Crystal & Symmetry & Case & measured & Functional & Result \\
\hline
hexagonal Rh1 Ru9 & No. 187 & -1.2% biaxial strain in the (0001) plane & - & r2SCAN & strain normal to the (0001) plane 0.682 % \\
Y4Pd4AlBi & P4/m & -3% uniaxial strain along [100] & - & PBE & density of states within about 0.2 eV of the Fermi level 0.590 states/eV per atom; uniaxial stress, positive in tension -2.429 GPa \\
rock-salt KF & - & -2% uniaxial strain along [001] & unstrained KF (Fm-3m): static permittivity 5.11 (4.2 K) & PBE+D3(BJ) & static dielectric constant 5.8 \\
tetragonal Bi & No. 129 & - & Bi (R-3m): volume 34.99 Å³/atom (4 K, diffraction) & PBE & volume 35.1 Å³ per atom \\